DFT results

KRuF6 (space group R-3m) | r²SCAN | volume per atom: 14.9 Å^3/atom
Ba2FeO6Ru (space group P63mc, hexagonal) | r²SCAN | volume per atom: 13.6 Å^3/atom
B2GdW (space group Pmmn, orthorhombic) | r²SCAN | largest atomic magnetic moment: 7.04 Bohr magnetons | net magnetization: 0.00 T | magnitude of the spin polarisation P at the Fermi energy: 0.0 % | energy advantage of parallel spin alignment over the best alternative arrangement: -3 meV per magnetic atom
GdB2 (space group P6/mmm) | GGA-PBE | modulus of rigidity: 127.9 GPa | tensile modulus: 297 GPa
Cd2F15Ni3 (space group P1, triclinic) | r²SCAN+U | calculated density: 4.74 g/cc | energy relative to the most stable decomposition products: 42 meV/atom
KO8ScW2 (space group P2/c, monoclinic) | HSE | calculated band gap E_g: 4.71 eV
pyrite CuS2 | GGA-PBE | ΔH_f: -0.10 eV/atom
O2SSc2 (space group P63/mmc, hexagonal) | r²SCAN+rVV10 | volume per atom: 13.4 Å^3/atom [experiment: volume = 13.43 Å³/atom (diffraction)]
YBS3 (space group Pna21) | HSE | ΔH_f: -1.36 eV/atom
F6RbTa (space group Fm-3m, cubic) | r²SCAN | ΔH_f: -3.50 eV/atom
InNNi3 (space group Pm-3m, cubic) | r²SCAN+rVV10 | calculated density: 9.05 g/cc | energy relative to the most stable decomposition products: -46 meV/atom | crystal binding energy relative to isolated atoms: 4.61 eV/atom | DOS at the Fermi level: 0.30 per eV per atom
Li2MgS2 (space group P3m1, trigonal) | HSE | ΔH_f: -1.45 eV/atom
LuO3Y (space group R-3, rhombohedral) | GGA-PBE | volume per atom: 14.3 Å^3/atom
RuSm3 (space group Pnma, orthorhombic) | GGA-PBE | modulus of rigidity: 20.3 GPa | tensile modulus: 54 GPa
MnNa6O4 (space group P63mc, hexagonal) | r²SCAN | calculated density: 2.89 g/cc | energy relative to the most stable decomposition products: 34 meV/atom | crystal binding energy relative to isolated atoms: 3.39 eV/atom
Eu4PBr5 (space group C2/m) | r²SCAN+rVV10 (remark: the magnetic order is undecided) | magnetic moment: 2.80 μ_B/atom